Computed values

| crystal | symmetry | system | functional | result | measured |
|---|---|---|---|---|---|
| Na3Br3Cl2O4 | C2/m, monoclinic | - | DFT (r2SCAN) | ΔH_f -0.7 eV/atom | - |
| KBaAu2 | Fm-3m | - | DFT (PBEsol) | atomic volume 29 A^3/atom | - |
| aluminum arsenate | Cmmm, orthorhombic | compare: structure | DFT (PBE) | equilibrium volume V_0 (GGA-PBE) 9.32 A^3/atom; GGA-PBE formation energy E_form -1.908 eV/atom | AlAsO4 (P3121): volume = 13.61 Å³/atom (173 K, diffraction), formation enthalpy = -1431.1 kJ/mol (298.15 K) |
| GaCdLa | P63mc, hexagonal | - | DFT (PBEsol) | ΔH_f -0.5 eV/atom | - |
| rock-salt strontium sulfide | - | - | the Bethe-Salpeter equation (on r²SCAN's bands) | BSE-calculated electron–hole binding energy of the lowest-lying spin-singlet exciton 0.334 eV; energy separation from S_1 to the first bright excitonic state 26 meV; total oscillator strength density of the lowest-lying bright exciton 4.08 per nm³; polarization-maximized oscillator strength of the lowest bright excitonic transition 4.1 per nm³; ΔE_ST 67.4 meV | - |
| HfRh2Cd | Fm-3m | wavelength: 633, thickness: 10 | DFT (PBEsol) | lowest of the three principal plasma energies 3.31 eV; intermediate-to-maximum principal plasma frequency ratio 1; R(633 nm) 41 %; −ε′/ε″ (633 nm) 0.00; perceptual lightness L* 70; CIE a* -3 | - |
| Cs6PtPb8 | R-3 | - | r²SCAN+rVV10 | density 6.43 g/cm^3; decomposition energy (negative if stable) 78 meV/atom; cohesive energy per atom 2.67 eV/atom; DOS at the Fermi level 0.70 per eV per atom | - |
| cobalt triphosphide | Im-3, cubic | - | DFT (r2SCAN) | calculated electronic band gap 0.0 eV | band gap = 0.43 eV (skutterudite, 298 K) |
| cesium hafnium chloride | Fm-3m, cubic | - | r²SCAN+rVV10 | conduction-band density of states effective mass 8.81 mₑ; electron effective mass in the lightest direction 2.26 mₑ; maximum directional electron effective mass 2.26 mₑ; energy of the next band above the CBM at the same k-point, relative to the CBM 0.50 eV; hole density-of-states effective mass 8.84 mₑ; lowest hole effective mass in any crystal direction 2.45 mₑ | - |
| C16 Zr2Ni | I4/mcm | - | anisotropic Eliashberg theory in PBEsol | critical temperature within the anisotropic Migdal–Eliashberg formalism 5.4 K | superconducting temperature = 1.52 K |
| AlNaGeSe4 | I222, orthorhombic | - | r²SCAN+rVV10 | density 3.95 g/cm^3; decomposition energy (negative if stable) -6 meV/atom; cohesive energy per atom 3.65 eV/atom | - |
| Ge3As2Te6 | R-3m, rhombohedral | - | optB86b-vdW | magnetization M 0.0 μB per atom | - |
| ZrHfBa2O6 | Fm-3m, cubic | - | r²SCAN with spin-orbit coupling | r2SCAN VBM valley splitting 0.000 meV | - |
| zircon-type lutetium phosphate | - | - | DFT (r2SCAN) | calculated electronic band gap 6.9 eV | band gap = 8.27 eV (approximate) |
| B1 potassium fluoride | - | - | DFT (r2SCAN) | density 2.57 g/cm^3; decomposition energy (negative if stable) -549 meV/atom; cohesive energy per atom 3.79 eV/atom | density = 2.48 g/cm³ (NaCl type, 293 K), cohesive energy = 731 kJ/mol (heats of formation) |
| CsSrBr3 | Pnma | - | hybrid DFT (HSE06) | calculated minimum direct band gap 5.80 eV | - |